## ZrIrP [P-62m]
PET-MAD-S 1.6 (machine-learned potential) results
V/N: 15.5 Å³ per atom

## monoclinic Mo2Ti3C5 [C2/m, no. 12]
WC results
V/N: 10.0 Å³ per atom

## monoclinic LiCsTeBr4Cl2 [C2, no. 5]
AM05 results
V/N: 37.9 Å³ per atom

## rhombohedral BiCd2SbO6 [R3, no. 146]
PBEsol results
V/N: 13.6 Å³ per atom

## hexagonal Ga4YbMg [P-6m2, no. 187]
PBEsol results
V/N: 18.6 Å³ per atom

## cubic SrRuO3 [Pm-3m]
HISS results
V/N: 11.9 Å³ per atom
lab value: SrRuO3 (Pnma): volume 12.08 Å³/atom (diffraction)

## rhombohedral Cd5Se3Te2 [R3m, no. 160]
bond-order (force field) results
V/N: 30.0 Å³ per atom

## Zn2Ga3In3 [C2/m]
r²SCAN results
V/N: 20.2 Å³ per atom

## orthorhombic PbCdAsSb [I212121, no. 24]
PBEsol results
V/N: 32.5 Å³ per atom

## Fe7Ga3 [C2/m]
PET-OMat-S (machine-learned potential) results
V/N: 12.4 Å³ per atom

## orthorhombic Ni2CoMo2Si4 [Imm2, no. 44]
r²SCAN results
V/N: 13.8 Å³ per atom

## hexagonal PdBaO3 [P63mc, no. 186]
HSE06 results
V/N: 15.1 Å³ per atom